First-principles data

Formula  Space group  Case  Theory  Result  measured
GeSi7  Cm  -  TASK  computed minimum vertical band gap 1.361 eV  -
FrBe2BO3F2  R32  -  r2SCAN  computed minimum vertical band gap 6.196 eV  -
WZ GaAs  -  +4.5% shear strain between [0001] and [11-20]  HSE06  computed minimum vertical band gap 1.181 eV; elastic strain energy 5.577 meV per atom; tangential stress 1.727 GPa  unstrained GaAs (F-43m): band gap 1.4 eV (300 K)
trigonal ordered Ga0.125Al0.875As  P3m1, no. 156  -  r2SCAN+rVV10  computed minimum vertical band gap 1.711 eV  -
Sc2GeO5  Cmc21  on the lattice of Sc2SiO5  HSE12  computed minimum vertical band gap 6.064 eV  -
tetragonal Au2ZnSiS4  I-42m, no. 121  -  HSE06  computed minimum vertical band gap 1.456 eV; directional harmonic mean hole mass ⟨1/mh*⟩⁻¹ 0.422 m0  -
orthorhombic Li2S  Pnma, no. 62  -1.5% biaxial strain in the (100) plane  HSE06  computed minimum vertical band gap 5.149 eV  -
trigonal ordered In0.25Al0.75N  P3m1, no. 156  at 4 GPa  r2SCAN  computed minimum vertical band gap 1.871 eV  -
orthorhombic BaSi6N8O  Imm2, no. 44  -  AM05  computed minimum vertical band gap 4.383 eV  -
rhombohedral CuLuS2  R-3m, no. 166  -  HSE06  computed minimum vertical band gap 2.845 eV  -
β-cristobalite SiO2  I-42d  +2% uniaxial strain along [110], other dimensions held  sX-LDA  computed minimum vertical band gap 7.305 eV  unstrained SiO2 (P42/mnm): optical gap 8.75 eV (single crystal, 290 K, optical absorption threshold)
CdZnS2  R3m  -0.8% uniaxial strain along [0001]  MVS  computed minimum vertical band gap 2.435 eV  -
tetragonal ordered RbNa0.5Li0.5Se  P-4m2, no. 115  on the lattice of Cs2NaLiSe2  HSE06  computed minimum vertical band gap 2.955 eV  -
HfNb3Se6  R-3  -  LAK  computed minimum vertical band gap 0.859 eV  -
C54 RuAl2  -  -3% biaxial strain in the (001) plane, other dimensions held  HSE06  computed minimum vertical band gap 1.863 eV; elastic strain energy 37.24 meV per atom; mean biaxial stress (tension positive) -15.84 GPa  -
tetragonal KHSe  I4mm, no. 107  -  TM  computed minimum vertical band gap 2.430 eV  -